DFT results

r²SCAN+rVV10 run on rocksaline MgWN2 finished: formation energy = -1.14 eV per atom
PBEsol+U+V (U and V by linear response) run on Cr2VO5 (P-1), element: Cr finished: PBEsol+U+V max. site moment = 2.50 Bohr magnetons
r²SCAN+rVV10 run on AlCrO3 (#155) finished: V/N = 9.0 Å^3/atom
GGA-PBE run on Ru2TaSi (#225) finished: V/N = 14.4 Å^3/atom
r2SCAN meta-GGA run on Sr2Mg2Mn2Ge3 (#107) finished: ΔE vs. competing phases = 40 meV atom⁻¹
r²SCAN+U run on Na3Mo2Br9 (#8) finished: crystal density = 3.74 g/cm^3, ΔE vs. competing phases = 39 meV atom⁻¹
GGA-PBE run on MgRh7H2 (#123) finished: crystal density = 10.32 g/cm^3, ΔE vs. competing phases = 22 meV atom⁻¹, cohesive energy = 4.71 eV per atom, total DOS at the Fermi energy = 1.03 per eV per atom
r2SCAN meta-GGA run on ThRhSb (F-43m) finished: net magnetic moment μ = 0.00 Bohr magnetons per atom
GGA-PBE run on cesium triiodide (CsI3) (#62) finished: computed direct band gap = 1.96 eV; vs measured: band gap 1.79 eV (single crystal)
r2SCAN meta-GGA run on LaMnC2 (Pmc21) finished: crystal density = 6.17 g/cm^3, ΔE vs. competing phases = 9 meV atom⁻¹, cohesive energy = 5.88 eV per atom, total DOS at the Fermi energy = 0.22 per eV per atom
optB88-vdW run on Tl2Hg3S4 (#5) finished: formation energy = -0.17 eV per atom
r2SCAN meta-GGA run on YNiBC (#129) finished: net magnetic moment μ = 0.00 Bohr magnetons per atom